First-principles data

Q: What does r²SCAN+D3(BJ)-ATM give for GeZr2O6 (Cm) (remark: doubtful: it includes the strain energy of another functional's geometry)?
A: The ΔE_f is -2.9 eV atom⁻¹.

Task: estimate the r²SCAN result for trigonal B6P2AsSb3 (P3m1, No. 156) (-0.8% (10-10) biaxial strain).
Answer: V/N 15 Å^3/atom

Q: What does HSE06 give for orthorhombic LiFeBr4 (Cmmm, No. 65)?
A: The V/N is 28 Å^3/atom.

Task: estimate the GGA-PBEsol result for rhombohedral CdCN2 (R-3m, No. 166).
Answer: ε(0) 12

Task: estimate the r²SCAN result for MnGa (P213) (at 15 GPa).
Answer: V/N 13 Å^3/atom

Task: estimate the TASK result for ScBa2TaO6 (Amm2).
Answer: calculated band-gap energy 2.4 eV
Experimentally, ScBa2TaO6 (Fm-3m) has a band gap of 4.66 eV (powder, diffuse reflectance).

Task: estimate the LDA+U result for trigonal CrCdInF6 (P312, No. 149) (remark: without LO-TO splitting).
Answer: highest optical phonon frequency at Γ 506 cm^-1

Q: What does LAK give for cubic Ca3AlO (Pm-3m, No. 221)?
A: The density of states within about 0.2 eV of the Fermi energy is 0.617 states/eV per atom.